## tetragonal As2 Ba1 Cu6 [No. 123]
r²SCAN+rVV10 results
magnetization M: 0.00 μB per atom

## triclinic C$_{4}$H$_{2}$O$_{3}$Cl$_{2}$ [No. 2]
r²SCAN+rVV10 results
magnetization M: 0.00 μB per atom

## tetragonal Al2 Cr3 Mn1 [No. 99]
r2SCAN meta-GGA results
magnetization M: 0.11 μB per atom

## double perovskite Ba$_{2}$LuNbO$_{6}$
r2SCAN meta-GGA results
magnetization M: 0.00 μB per atom

## monoclinic O9 V3 Zr1 [No. 5]
r²SCAN+U results
remark: the magnetic order is undecided
magnetization M: 0.08 μB per atom

## L21 Co$_{2}$VAl
r2SCAN meta-GGA results
magnetization M: 0.50 μB per atom
lab value: saturation moment per atom 0.4875 μB

## tetragonal magnesium thioaluminate (MgAl$_{2}$S$_{4}$) [No. 82]
r2SCAN meta-GGA results
magnetization M: 0.00 μB per atom

## rhombohedral Cd5 Se1 Te4 [No. 160]
r²SCAN+rVV10 results
magnetization M: 0.00 μB per atom